Simulation summary

Within r2SCAN meta-GGA, orthorhombic Y2Cu2Ge3 (Cmcm) is found to have an average volume per atom of 18 Å^3/atom. YFe3 (P63/mmc) was studied in r2SCAN meta-GGA, where its bulk modulus equals 111 GPa. Within r2SCAN meta-GGA, orthorhombic Y2MoO6 (P212121) is found to have an orientationally averaged coefficient of linear thermal expansion α_L at 300 K from fully quasiharmonic r²SCAN calculations of 9.5 ×10⁻⁶ K⁻¹ and a percentage of the positive CTE contribution offset by negative-Grüneisen modes at 300 K (r2SCAN) of 0.00 %. Nb4SiB (P4/mcc) was studied in r2SCAN meta-GGA, where its theoretical density equals 7.58 g/cm3, its decomposition energy (negative if stable) equals 42 meV/atom, its cohesive energy (E_coh) equals 6.70 eV/atom and its density of states at the Fermi level equals 0.44 per eV per atom. Within r2SCAN meta-GGA, monoclinic K2Mo3Se18 (P21) is found to have a shear modulus G of 8 GPa and an E-modulus of 20 GPa. monoclinic Ge3TeS2 (C2/m) was studied in r²SCAN+rVV10, where its theoretical density equals 4.70 g/cm3, its decomposition energy (negative if stable) equals 34 meV/atom, its cohesive energy (E_coh) equals 3.66 eV/atom and its density of states at the Fermi level equals 0.04 per eV per atom. monoclinic Ta5VC6 (C2/m) was studied in DFT (PBEsol), where its shear modulus G equals 226 GPa and its E-modulus equals 554 GPa. Within r2SCAN meta-GGA, the (109) face of tetragonal VZn2 (I4/mmm) is found to have a workfunction of 4.3 eV. The (10-1) surface of K2TaNiSe4 (C2/c) was studied in r²SCAN+rVV10, where its E_surf equals 0.2 J/m^2. The (001) face of tetragonal tricalcium aluminate (I4/mmm) (slab: large) was studied in the study of adsorption in HSE06+D4 (starting from r²SCAN's structures) (remark: at this coverage), where its HSE06+D4 adsorption energy of fluorine equals 1.30 eV. B19 TiPt (Pmma) was studied in r2SCAN meta-GGA, where its average volume per atom equals 15 Å^3/atom. In experiments on TiPt (Pm-3m), the volume is 16.26 Å³/atom (diffraction). The (010) face of monoclinic Ni2V4O9 (Cc) was studied in r²SCAN+U, where its adsorption energy for H2O bound to a cationic metal or metalloid centre equals -1.46 eV, its adsorption energy for NH3 bound to a cationic metal or metalloid centre equals -1.52 eV and its E_ads(H2O) − E_ads(NH3) on a metal or metalloid ion equals 0.06 eV. fcc rhodium metal was studied in r2SCAN meta-GGA, where its shear modulus G equals 162 GPa and its E-modulus equals 409 GPa. Experiment gives Rh (Fm-3m) a shear modulus of 153 GPa and a Young's modulus of 386 GPa (293 K, 99% purity). orthorhombic Pb3CrO6 (Cmc21) was studied in r2SCAN meta-GGA, where its bulk modulus equals 46 GPa. monoclinic Zr2CoP (P21/m) was studied in r2SCAN meta-GGA, where its bulk modulus equals 149 GPa. The (001) face of orthorhombic Ca3Ag3In8 (Immm) was studied in r2SCAN meta-GGA, where its workfunction equals 3.4 eV. Within r2SCAN meta-GGA, monoclinic Hg8Cd3WTe8S4 (Cm) is found to have a bulk modulus of 39 GPa. Within r2SCAN meta-GGA, the (332) face of cubic Ce3Te4 (I-43d) is found to have an E_surf of 0.5 J/m^2. Within r²SCAN+rVV10, the (001) face of tetragonal CuIn2PSe2 (I-4m2) is found to have an E_surf of 0.4 J/m^2. Within r²SCAN+rVV10, Sr2CaWO6 (I4/m) is found to have an E_f of -3.1 eV/atom. The (010) face of edgarbaileyite (Hg6Si2O7) was studied in r²SCAN+rVV10, where its E_surf equals 0.6 J/m^2. Within r²SCAN+rVV10, rhombohedral Y4CuTe3 (R-3m) is found to have a bulk modulus of 65 GPa. Within r²SCAN+rVV10, Hf5CuSb3 (P63/mcm) is found to have an equilibrium crystal shape (ECS) elongation of 1.14, a flatness of the equilibrium crystal habit of 1, a largest {hkl} Wulff area fraction of 52 %, a weighted surface energy of the Wulff shape of 1.599 J/m^2, a nanoparticle formation energy (size 5 nm) of -0.324 eV/atom and a sphericity of the equilibrium crystal shape of 0.94. Within r²SCAN+rVV10, tetragonal ordered Cd0.25Zn0.75Te (I-42m) is found to have an average volume per atom of 30 Å^3/atom. tetragonal Sc2Pd2In (P42/mnm) was studied in r2SCAN meta-GGA, where its bulk modulus equals 108 GPa. monoclinic In2SnBr6 (P21/c) was studied in HSE06 hybrid DFT, where its calculated minimum direct energy gap equals 2.65 eV. Ti4Ni2P3 (Amm2) was studied in r2SCAN meta-GGA, where its shear modulus G equals 108 GPa and its E-modulus equals 272 GPa. Within r²SCAN+rVV10, rhombohedral InAsTe3 (R3m) is found to have a calculated minimum direct energy gap of 1.14 eV. Ti on Bi's site in BiS2 (C2/m) was studied in the study of a defect in HSE06 (with r²SCAN+rVV10's lattice and size correction), where its E_C − E_D (HSE06) equals 1.05 eV, its HSE06 defect acceptor level above the VBM equals 1.26 eV and its distance of the deepest charge transition level from the closer band edge, calculated with HSE06 equals 0.67 eV. A neutral Ga monovacancy (VGa) in tetragonal RbGaTe2 (I4/mcm) was studied in r²SCAN+rVV10, where its total magnetic moment difference (cell with one vacancy minus perfect cell) equals 1 Bohr magnetons. orthorhombic TbGeBi (Cmcm) was studied in r²SCAN+rVV10, where its shear modulus G equals 41 GPa and its E-modulus equals 104 GPa. tetragonal lutetium disilicide (I4/mmm) was studied in r2SCAN meta-GGA, where its E_f equals -0.2 eV/atom.